First-principles data

Task: estimate the HSE06@PBE result for BaCaYBiO6 (F-43m, no. 216).
Answer: calculated minimum direct energy gap 3.738 eV

Task: estimate the PBE result for Ca2TiNbO6 (P4/mmm, no. 123) (with the lattice vectors of Sr2TiNbO6).
Answer: average nearest-neighbor distance 2.133 Å and average distance from the Ca site to its 12 nearest neighbors 2.837 Å

Q: What does MACE-MPA-0 (machine-learned potential) give for SnSiO4 (Fmmm, no. 69) (remark: without LO-TO splitting)?
A: The highest phonon wavenumber at q = 0 (without LO–TO splitting) is 1069 1/cm.

Task: estimate the LDA result for Ca4Bi2O (I4/mmm).
Answer: calculated Eg 0.8 eV

Task: estimate the PBEsol result for SiWO5 (Pm) (+1% biaxial strain in the (001) plane).
Answer: calculated Eg 2.5 eV

Task: estimate the CHGNet 0.3.0 (machine-learned potential) result for cobalt metal (Co) (Fm-3m, no. 225).
Answer: Hill-averaged shear modulus GH 45.79 GPa, modulus of elasticity (Hill average) 122.0 GPa, stiffness matrix element C11 146.2 GPa, stiffness matrix element C12 108.3 GPa, stiffness matrix element C44 81.51 GPa and Poisson's ratio (Voigt–Reuss–Hill average) 0.332
Measurements on it find a Young's modulus of 199.7 GPa (β (fcc), 298 K), a C11 of 225 GPa (298 K), a C12 of 160 GPa (298 K), a C44 of 92 GPa (298 K) and a Poisson's ratio of 0.337 (β (fcc), 298 K). Measurements on Co (P63/mmc) find a shear modulus of 76.5 GPa.

Task: estimate the PBEsol result for RuCo2Si6 (P-3m1, no. 164).
Answer: wavenumber of the lowest-lying optical phonon at the Brillouin zone centre (negative if imaginary) 101.3 1/cm

Q: What does r²SCAN give for In2GaAlP4 (Cm)?
A: The ΔHf is -0.5 eV/atom.

Q: What does PBEsol give for Ta2RuFe (P4/mmm, no. 123)?
A: The cell volume per atom is 15 A^3/atom.

Q: What does Stillinger-Weber (force field) give for HgCdSe2 (P3m1, no. 156) (under +3% shear between [1-100] and [0001])?
A: The wavenumber of the lowest-lying optical phonon at the Brillouin zone centre (negative if imaginary) is 58.58 1/cm.

Task: estimate the PBE0@PBE result for WMoS4 (P-3m1, no. 164) ((0001) biaxial strain, ε = -2%).
Answer: calculated minimum direct energy gap 3.195 eV
As measured, unstrained Mo0.5W0.5S2 (alloy, 2H, P63/mmc) has a smallest direct gap of 1.94 eV (80 K, reflectance spectroscopy).

Q: What does PET-OMat-S (machine-learned potential) give for Au3CuSn4 (P-3m1)?
A: The Hill-averaged shear modulus GH is 22.98 GPa, the modulus of elasticity (Hill average) is 62.27 GPa, the stiffness matrix element C11 is 93.74 GPa, the stiffness matrix element C12 is 58.50 GPa, the stiffness matrix element C13 is 53.23 GPa and the stiffness matrix element C33 is 129.3 GPa.

Task: estimate the PBEsol result for Hf2TiSnO8 (P2, no. 3).
Answer: ΔHf -3.0 eV/atom

Task: estimate the PBEsol result for wurtzite cadmium monoxide (P63mc, no. 186) ((11-20) biaxial strain, ε = +3%).
Answer: strain perpendicular to the (11-20) plane -4.163 %

Q: What does AM05 give for B19 TiPd (Pmma)?
A: The cell volume per atom is 15 A^3/atom.
Experimentally, TiPd (Pm-3m) has a volume of 16.08 Å³/atom (diffraction).

Q: What does PBEsol give for HfGe2N4 (R3m, no. 160)?
A: The cell volume per atom is 11 A^3/atom.